{"formula": "Ga₃ScO₆", "sg": "R-3, rhombohedral", "xc": "DFT-LDA", "hole effective mass (harmonic mean over directions) [m_0]": 1.750}
{"formula": "MgPb₂S₃", "sg": "Immm, orthorhombic", "xc": "DFT-LDA", "remark": "doubtful: it includes the strain energy of another functional's geometry", "formation energy from the elements [eV/atom]": -0.9}
{"formula": "WTi3Si3Ge", "sg": "Pm", "xc": "r2SCAN meta-GGA", "volume [Å^3/atom]": 15}
{"formula": "blue gold (AuIn₂)", "case": "+1.6% uniaxial strain along [111]", "xc": "PET-OMAD-S (machine-learned potential)", "volume [Å^3/atom]": 23, "experiment": "unstrained AuIn2 (Fm-3m): volume 22.91 Å³/atom (diffraction)"}
{"formula": "Ca₆S₅Se", "sg": "C2/m, monoclinic", "xc": "DFT (PBEsol)", "static εr": 12}
{"formula": "Zr2As2O", "sg": "C2/m", "xc": "DFT (PBEsol)", "bulk elastic modulus [GPa]": 83}
{"formula": "D019 WCo₃", "case": "+3% biaxial strain in the (10-10) plane", "xc": "HSE06 hybrid DFT", "remark": "doubtful: the cell isn't fully relaxed", "density of states within about 0.2 eV of the Fermi energy [states/eV per atom]": 0.349, "spin polarisation of the electronic states near the Fermi level [%]": 25.25, "largest local magnetic moment (spin contribution) [μ_B]": 2.108, "total energy per atom referenced to zero strain [meV/atom]": -163.1, "mean biaxial stress (tension positive) [GPa]": -10.27}
{"formula": "Heusler MgNi₂Sb", "xc": "DFT (PBEsol)", "lowest zone-centre optic mode frequency (negative when imaginary) [cm-1]": 107.0}